DFT results

Hf1 Mo1 Ti1 [P4<sub>1</sub>22]
functional: DFT (PBE)
net moment: 0.0 μB per atom

As1 Mn1 O6 V1 [P312]
functional: r2SCAN+U
density: 4.87 g/cm³
energy above competing phases: 68 meV/atom

Ba1 Bi2 Sn1 [P4/mmm]
functional: r2SCAN meta-GGA
energy of formation: -0.5 eV per atom

F5 Fe1 K1 Rb2 [Pmm2]
functional: HSE06 hybrid DFT
net moment: 0.0 μB per atom

alpha-AuSe [C2/m]
functional: r2SCAN+rVV10
density: 9.75 g/cm³
energy above competing phases: -54 meV/atom
cohesive energy: 3.34 eV/atom
states at Fermi level: 0.10 per eV per atom

Ba3PBr3 [P2/m]
functional: r2SCAN meta-GGA
net moment: 0.0 μB per atom

Os2 Si2 Yb1 [I4/mmm]
functional: r2SCAN meta-GGA
volume: 17 Å³ per atom

UNTe [P4/nmm]
functional: r2SCAN meta-GGA
energy given off in reacting with ice: 1.03 eV per molecule

alpha-GaGeTe
functional: r2SCAN+rVV10
energy to give off solid Te: 0.78 eV per Te atom
mass that the first step gives off as Te: 23.6 %

Ca2PN3 [Cmce]
functional: r2SCAN meta-GGA
volume: 13 Å³ per atom

K1 S2 Sb1 [Pc]
functional: HSE06+D3
net moment: 0.0 μB per atom

Bi1 Cl3 [Cmcm]
functional: r2SCAN meta-GGA
net moment: 0.0 μB per atom

Li2MnFeO4 [C2/c]
functional: PBE+U
net moment: 0.0 μB per atom

Ba2 Cl6 Ru1 [Fm-3m]
functional: r2SCAN+rVV10
volume: 24 Å³ per atom

hexagonal GdPdAl
functional: r2SCAN meta-GGA
shear modulus: 35 GPa
Young's modulus: 94 GPa

rock-salt RbH [Fm-3m]
functional: HSE06 hybrid DFT
theoretical least direct gap: 3.90 eV
observed: optical gap 4.91 eV (at an unstated temperature, by optical transmission)

RbCrCl3 [C2/c]
functional: r2SCAN+U
energy of formation: -1.7 eV per atom

Zr2AuAl6 [Cmmm], no spin
functional: r2SCAN meta-GGA
volume: 18 Å³ per atom

C2 Mo2 Ti1 [Pnma]
functional: DFT (PBEsol)
volume: 11 Å³ per atom

rhombohedral BiFeO<sub>3</sub>
functional: HSE06 hybrid DFT
band gap by HSE06: 3.43 eV

As4 Ta5 [I4/m]
functional: r2SCAN meta-GGA
energy of formation: -0.6 eV per atom

Al2 Pd1 S4 [P4<sub>2</sub>/mnm]
functional: r2SCAN+rVV10
density: 3.19 g/cm³
cohesive energy: 4.44 eV/atom

F1 Mn1 Na1 O4 S1 [C2/c]
functional: DFT (PBEsol)
width W of the frontier d bands: 1.88 eV
strongest hopping in the frontier d bands: 0.247 eV
spread of the frontier d orbitals' levels: 1.12 eV

Na2 S4 W1 [P-42<sub>1</sub>c]
functional: DFT (PBE)
density: 2.90 g/cm³
energy above competing phases: -15 meV/atom
cohesive energy: 4.11 eV/atom

RuSe2 [Pnnm]
functional: HSE06 hybrid DFT
theoretical band gap: 1.4 eV
observed: RuSe2 (pyrite, Pa-3): optical gap 1.0 eV (polycrystal)

La1 Mg1 Pd1 [P-62m]
functional: DFT (PBE)
energy of formation: -0.7 eV per atom

F2 Mn2 O1 [C2/c]
functional: r2SCAN+U
net moment: 0.0 μB per atom

F7 Mn2 O1 Tl1 [Imm2]
functional: r2SCAN+U
remark: the magnetic order is undecided
largest atomic moment: 3.31 μB
magnetisation: 0.63 T
lead of parallel spins over the best other order: 1 meV per magnetic atom

Br1 Cl1 Zr1 [Pnma]
functional: DFT (PBE)
net moment: 0.0 μB per atom

H1 Pd1 [F-43m]
functional: r2SCAN meta-GGA
density: 9.53 g/cm³
energy above competing phases: -39 meV/atom
states at Fermi level: 0.22 per eV per atom

In2 Mn3 O12 Te1 [C2]
functional: r2SCAN meta-GGA
volume: 11 Å³ per atom

Ga1 Sc1 [Pm-3m]
functional: r2SCAN meta-GGA
energy of formation: -0.6 eV per atom